When CdIn2Te4 (I-4) is measured, the volume is 34.10 Å³/atom (diffraction). With LDA, we obtain for defect chalcopyrite CdIn2Te4 a volume of 32.9 Å³ per atom.

In experiments on VO2 (tetragonal, P42/mnm), the density is 4.65 g/cm³ (theoretical density). Calculations on rutile VO2 (P42/mnm) (spins alternating (101) planes) with PBE yield a density of 4.644 g/cm³ and a mean distance to the nearest neighbour of 1.915 Å.

Calculations on SrCoOTe (Cmcm) with PBEsol yield a volume of 20.7 Å³ per atom.

Calculations on ZnTlGaO4 (R3m) (on the lattice of ZnTlAlO4) with PBE0 yield a calculated band gap of 2.61 eV.

Calculations on ScV2N2Br (P-6m2) with AM05 yield a volume of 12.7 Å³ per atom.

Calculations on NbBGe2 (R3m) with SevenNet-0 (machine-learned potential) yield a volume of 15.1 Å³ per atom.

Calculations on In3Ga2AlP6 (P3m1) (+2.4% biaxial strain in the (0001) plane, other dimensions held) with PBEsol yield a mean distance to the nearest neighbour of 2.443 Å, a shortest distance from Ga to its first shell of neighbours of 2.366 Å and a longest distance from Ga to its first shell of neighbours of 2.474 Å.

With r2SCAN, we obtain for ScHf3Al12 (P4mm) a volume of 17.0 Å³ per atom.

Calculations on ordered Hg0.25Cd0.75S0.5Te0.5 (P3m1) with Stillinger-Weber (force field) yield a volume of 29.1 Å³ per atom.

With PW91, we obtain for Ti2AlN3 (P-3m1) (at 8 GPa) a density of states within about 0.2 eV of the Fermi level of 0.254 states/eV per atom.

Calculations on Ti5CN4 (C2/m) (-2% biaxial strain in the (001) plane) with PBEsol yield a volume of 9.1 Å³ per atom.

Calculations on AlTaO4 (C2/m) (+1.5% biaxial strain in the (001) plane, other dimensions held) with PBE (remark: doubtful) yield a mean electron mass of 1.37 electron masses.

Calculations on NaLiNb2O6 (R3) (-1% biaxial strain in the (0001) plane) with PBEsol yield a mean electron mass of 1.23 electron masses.

With r2SCAN, we obtain for Ti2Si3C3Sn2 (R3m) a volume of 15.5 Å³ per atom.

Calculations on an ultrathin sheet of ReSSe with SevenNet-l3i5 (machine-learned potential) yield a mean in-plane Young's modulus of the sheet of 37.54 N/m.

Calculations on Sn2SSe (P21/m) with WC (remark: doubtful: it includes the strain energy of another functional's geometry) yield an energy relative to the Pmn21 order of -0.019 meV/atom.

With PET-OMat-S (machine-learned potential), we obtain for Co2VSi6 (P-3m1) a lowest optical phonon at the zone centre (negative if imaginary) of 120.8 cm⁻¹.

Calculations on Sr2TiPbO6 (Fm-3m) with MACE-MPA-0+D3(BJ) (machine-learned potential) yield a volume of 13.6 Å³ per atom.

With MACE-MPA-0 (machine-learned potential), we obtain for PdTe2 (P-3m1) (+1% uniaxial strain along [1-100]) an energy relative to the unstrained cell of 0.474 meV/atom and a uniaxial stress, positive in tension of 0.603 GPa.

With PBE+D3(BJ), we obtain for SiSe2 (Ibam) (-0.75% biaxial strain in the (100) plane) a longest distance from Si to its first shell of neighbours of 2.294 Å and a strain normal to the (100) plane of 0.354 %.

Calculations on WMoMnB2 (Cmmm) (-2.25% biaxial strain in the (001) plane, other dimensions held) with PBEsol yield a mean distance to the nearest neighbour of 2.092 Å, a shortest distance from Mo to its first shell of neighbours of 2.274 Å and a longest distance from Mo to its first shell of neighbours of 2.300 Å.

With LDA, we obtain for SnMoS2Se2 (P3m1) (+0.8% biaxial strain in the (0001) plane) a volume of 20.3 Å³ per atom.

With PBEsol, we obtain for ordered K0.5Na0.5I (R-3m) a volume of 37.5 Å³ per atom.

With LDA, we obtain for GaAl2Sb3 (P-3m1) a density of states within about 0.4 eV of the Fermi level of 0.556 states/eV per atom.